Computed values

trigonal BaSi2 (at 2 GPa) was studied in DFT-PBEsol, where its atomic volume equals 23.6 Å³ per atom. When BaSi2 (P-3m1) at ambient pressure is measured, the volume is 25.20 Å³/atom (diffraction).